DFT results

r2SCANh predicts that SnPb$_{4}$S$_{5}$ (I4/mmm, no. 139) has a volume of 26.1 Å³ per atom.

DFT (PBEsol) predicts that rhombohedral CuLaO$_{3}$ has a volume of 11.3 Å³ per atom. As measured, it has a volume of 11.54 Å³/atom (diffraction).

r2SCAN+rVV10 predicts that MgAg$_{2}$GeTe$_{4}$ (I-4, no. 82) has a volume of 31.4 Å³ per atom.

r2SCANh gives TaLi$_{5}$O$_{5}$ (C2/m, no. 12) a volume of 9.6 Å³ per atom.

DFT (r2SCAN) gives Mg5Zn6 (Cmmm) a volume of 17.4 Å³ per atom.

DFT (r2SCAN) gives magnesium sesquicarbide (C2/m, no. 12) a volume of 10.8 Å³ per atom.

DFT (r2SCAN) predicts that GaFeMgO$_{4}$ (Imma, no. 74) has a volume of 10.6 Å³ per atom.

DFT (r2SCAN) predicts that NiScSi (Pnma, no. 62) has a volume of 14.7 Å³ per atom. Experiment gives it a volume of 14.81 Å³/atom (diffraction).

DFT (r2SCAN) gives CdCu$_{2}$SiS$_{4}$ (I-42m, no. 121) a volume of 19.1 Å³ per atom. As measured, CdCu2SiS4 (Pmn21) has a volume of 19.24 Å³/atom (diffraction).

r2SCAN+rVV10 predicts that HgMgSc$_{2}$ (Fm-3m, no. 225) has a volume of 21.6 Å³ per atom.

DFT (r2SCAN) gives Sc$_{2}$SiSe (Cmcm, no. 63) a volume of 19.2 Å³ per atom.

r2SCAN+rVV10 gives BiSn$_{3}$In (P2$_{1}$/m, no. 11) a volume of 28.8 Å³ per atom.

r2SCAN+rVV10 gives Sn$_{3}$Te$_{2}$Se (P-3m1, no. 164) a volume of 29.9 Å³ per atom.

DFT (r2SCAN) predicts that Dy3Pd2Ge3 (Cmcm) has a volume of 20.2 Å³ per atom.

vdW-DF3-opt2 predicts that titanium triselenide (P2$_{1}$/m, no. 11) has a volume of 21.0 Å³ per atom.

r2SCAN+rVV10 predicts that NbErN$_{2}$ (P6$_{3}$/mmc, no. 194) has a volume of 11.8 Å³ per atom.

DFT (r2SCAN) gives neodymium niobate (C2/c, no. 15) a volume of 13.4 Å³ per atom. In the lab, it shows a volume of 13.22 Å³/atom (diffraction).

DFT (r2SCAN) predicts that Ca2CuCoN2 (No. 47) has a volume of 15.0 Å³ per atom.

DFT (r2SCAN) predicts that KRh2P2 (I4/mmm) has a volume of 20.0 Å³ per atom. When it is measured, the volume is 19.59 Å³/atom (diffraction).

DFT (r2SCAN) gives Zn$_{4}$Cu$_{2}$Sr$_{9}$O$_{14}$ (C2/m, no. 12) a volume of 15.4 Å³ per atom. Measurements on it find a volume of 15.44 Å³/atom (diffraction).

r2SCAN+rVV10 predicts that Sc2SnTe4 (Pnma) has a volume of 30.1 Å³ per atom.

r2SCAN+U predicts that V2Si4O11 (P-1) has a volume of 11.5 Å³ per atom.

r2SCAN+U+rVV10 gives CuNbO3F (P-1) a volume of 12.2 Å³ per atom. Experiment gives it a volume of 12.44 Å³/atom (diffraction).

DFT (r2SCAN) predicts that Lu$_{2}$Na$_{2}$B$_{2}$TeO$_{10}$ (P2$_{1}$/c, no. 14) has a volume of 11.7 Å³ per atom. As measured, it has a volume of 11.66 Å³/atom (293 K, diffraction).

hybrid DFT (HSE06) predicts that CoSb2-type rhodium diphosphide has a volume of 14.8 Å³ per atom.

DFT (r2SCAN) predicts that PaRb$_{2}$F$_{7}$ (C2/c, no. 15) has a volume of 16.6 Å³ per atom. Experiment gives it a volume of 16.35 Å³/atom (100 K, diffraction).

DFT (r2SCAN) predicts that AgAl5S8 (F-43m) has a volume of 18.5 Å³ per atom.

DFT (r2SCAN) predicts that Tl$_{3}$Hg$_{3}$S (P2$_{1}$/m, no. 11) has a volume of 29.0 Å³ per atom.

DFT (r2SCAN) gives Hf5ZrN3 (C2/m) a volume of 15.5 Å³ per atom.

DFT (PBEsol) predicts that Ga$_{16}$Pd$_{3}$Y$_{4}$ (P4/mmm, no. 123) has a volume of 17.9 Å³ per atom.

DFT (r2SCAN) gives TaMo7 (P4/mmm) a volume of 15.9 Å³ per atom.

r2SCAN+U predicts that NaCo2(SeO4)2(OH)·H2O (Cm, monoclinic) has a volume of 10.8 Å³ per atom.